{"compound": "AlV₂C MAX phase", "space_group": "P6₃/mmc, hexagonal", "method": "HSEsol", "remark": "the same as without the splitting, since it is a metal in HSEsol", "maximum Gamma-point phonon wavenumber with the LO-TO correction [cm-1]": 738}
{"compound": "AlSb", "space_group": "F-43m", "lab value": "zone-centre TO phonon = 318.8 cm⁻¹ (zincblende, 300 K, infrared reflection or Raman)", "method": "AM05", "zone-centre transverse optical phonon frequency [cm-1]": 310}
{"compound": "orthorhombic EuF₃", "lab value": "formation enthalpy = -4.104 eV/atom", "method": "vdW-DF2", "enthalpy of formation [eV atom⁻¹]": -3.96}
{"compound": "hP12-WB₂", "space_group": "P6₃/mmc, hexagonal", "lab value": "volume = 8.91 Å³/atom (diffraction)", "method": "PBE", "volume [A^3/atom]": 9.2}